[PBE] B2 AlPt (remark: doubtful: it includes the strain energy of another functional's geometry): formation enthalpy = -0.9 eV/atom; vs experiment: AlPt (P213): formation enthalpy = -1.036 eV/atom (quoted from the de Boer and Pretorius compilations)
[r²SCAN] AlIn2GaPAs3 in Pm (remark: doubtful: it includes the strain energy of another functional's geometry): formation enthalpy = -0.5 eV/atom
[PBE+D3(BJ)] SnGeSe4 in P2/m: formation enthalpy = -0.3 eV/atom
[PET-MAD-S 1.6 (machine-learned potential)] trigonal CsRbZrF₆ in No. 156: formation enthalpy = -3.7 eV/atom
[PBE] cubic In₄AsP₃ in No. 215: formation enthalpy = -0.2 eV/atom
[PBEsol] Ta2O5 in Cmmm (remark: doubtful: it includes the strain energy of another functional's geometry): formation enthalpy = -3.0 eV/atom; vs experiment: Ta2O5 (phase not stated): formation enthalpy = -489 kcal/mol (298 K)
[BLYP+D3] rhombohedral GaAl₃Sb₄ in No. 160 (remark: doubtful: it includes the strain energy of another functional's geometry): formation enthalpy = -0.4 eV/atom
[LDA] 2H-SnS2 in P-3m1, sheet, 1 layer (remark: doubtful: it includes the strain energy of another functional's geometry): formation enthalpy = -0.5 eV/atom
[PBE] rhombohedral ZnCdGeSiO₆ in No. 146: formation enthalpy = -1.7 eV/atom
[rev-vdW-DF2] α-Pb₃SO₆, atomically thin sheet, 1L: formation enthalpy = -1.4 eV/atom
[r²SCAN] Co3Ag in Pm-3m (remark: doubtful: it includes the strain energy of another functional's geometry): formation enthalpy = 0.3 eV/atom
[PBEsol] trigonal AlIn₂Ga₃Sb₆ in No. 157: formation enthalpy = -0.1 eV/atom